Q: What does MS2 give for Ba2CuTeO6 (C2/m)?
A: The a-axis lattice constant is 10.288 Å, the b-axis lattice constant is 5.715 Å, the lattice constant c is 10.148 Å and the β angle is 107.60 degrees.

Task: estimate the optB88-vdW result for CeCu2Si2 (I4/mmm).
Answer: atomic volume 16.6 Å3/atom
Measurements on it find a volume of 16.59 Å³/atom (198 K, diffraction).

Task: estimate the rVV10 result for zinc-blende copper(I) iodide.
Answer: a-axis lattice constant 6.100 Å
Measurements on CuI (F-43m) find a = 6.052 Å (sphalerite, 300 K).

Q: What does G0W0@PBE give for KIn(TeO3)2 (Pnma) (using the r²SCAN-relaxed structure)?
A: The calculated band gap Eg is 4.79 eV.

Q: What does PBE+U give for yttrium iron garnet (YIG) (remark: of the electrons alone, at long wavelengths)?
A: The index of refraction is 2.39 and the birefringence magnitude is 0.000.
As measured, it has a refractive index of 2.22 (single crystal, at 1153 nm).

Task: estimate the rVV10 result for Bi2Ga4O9 (Pbam).
Answer: atomic volume 13.6 Å3/atom
In the lab, it shows a volume of 12.96 Å³/atom (diffraction).

Q: What does DFT-r2SCAN give for pyrochlore yttrium dititanate (Fd-3m)?
A: The aggregate shear modulus is 110 GPa and the effective isotropic Young modulus Y is 280 GPa.

Task: estimate the rev-vdW-DF2 result for rock-salt europium selenide.
Answer: ωTO(Γ) 145 cm⁻¹
Experimentally, it has a zone-centre TO phonon of 127.8 cm⁻¹ (cubic, 300 K, IR measurement).

Task: estimate the DFT-r2SCAN result for millerite (nickel(II) sulfide) (R3m).
Answer: atomic volume 13.9 Å3/atom
Measurements on it find a volume of 13.96 Å³/atom (diffraction).

Task: estimate the B3LYP result for zinc-blende indium antimonide (at the r2SCAN+rVV10 geometry).
Answer: calculated band gap Eg 0.44 eV
Measurements on it find a band gap of 0.18 eV (cubic, 300 K).

Task: estimate the vdW-DF3-opt2 result for TmPt3 (Pm-3m).
Answer: atomic volume 16.7 Å3/atom
As measured, it has a volume of 16.48 Å³/atom (diffraction).

Q: What does RPBE give for strontium lithium nitridoaluminate (LiSrAl3N4) (P-1)?
A: The a-axis lattice constant is 5.928 Å, the b-axis lattice constant is 7.592 Å, the lattice constant c is 10.068 Å, the α is 83.69 degrees, the β angle is 76.84 degrees and the lattice angle γ is 79.61 degrees.

Q: What does r2SCAN0 give for h-terbium indate (remark: 4f levels left out)?
A: The calculated band gap Eg is 4.65 eV.

Task: estimate the HSE06+D3 result for corundum-type titanium(III) oxide (R-3c).
Answer: calculated band gap Eg 1.63 eV
Experiment gives it a band gap of 0.1 eV (corundum, approximate, low-temperature insulating phase).

Task: estimate the r2SCAN+rVV10 result for epsilon-iron monosilicide (P2_13).
Answer: bulk elastic modulus 202 GPa
In experiments on FeSi (P213), the bulk modulus is 176 GPa (B20, single crystal, single-crystal X-ray diffraction).

Q: What does DFT-HSE06 give for AuCu3-type LuPt3?
A: The a-axis lattice constant is 4.051 Å.
As measured, it has a = 4.027 Å (X-ray powder diffraction).

Task: estimate the MACE-MPA-0 (a learned potential that was trained on PBE), at its own relaxed structure and not DFT's result for α-zirconium monosilicide (Pnma).
Answer: E_f -0.95 eV atom⁻¹
Experiment gives it a formation enthalpy of -37 kcal/mol (FeB type, 298 K).

Q: What does MS2 give for tetragonal lanthanum dicarbide?
A: The a-axis lattice constant is 3.926 Å and the lattice constant c is 6.549 Å.
Measurements on it find a = 3.94, c = 6.572 Å (body-centred tetragonal).

Task: estimate the DFT-PBEsol result for Heusler Ru2MnGe.
Answer: a-axis lattice constant 5.929 Å
Measurements on Ru2MnGe (Fm-3m) find a = 5.985 Å (L21, 298 K).

Task: estimate the DFT-PBE result for iron(II) bromide (FeBr2) (P-3m1).
Answer: a-axis lattice constant 3.732 Å and lattice constant c 7.245 Å
As measured, it has a = 3.74 Å (CdI2 type).

Task: estimate the r2SCAN+D4 result for pyrite-type manganese ditelluride (Pa-3).
Answer: atomic volume 27.5 Å3/atom
In experiments on MnTe2 (Pa-3), the volume is 27.89 Å³/atom (diffraction).

Q: What does PBE0 give for chalcopyrite copper aluminum diselenide (I-42d)?
A: The E_f is -0.82 eV atom⁻¹.

Task: estimate the LAK result for beta-iron disilicide.
Answer: spin magnetic moment μS on the iron atom 0.00 Bohr magnetons

Task: estimate the vdW-DF-cx result for chalcopyrite silver gallium telluride.
Answer: E_f -0.19 eV atom⁻¹
Measurements on it find a formation enthalpy of -140.2 kJ/mol.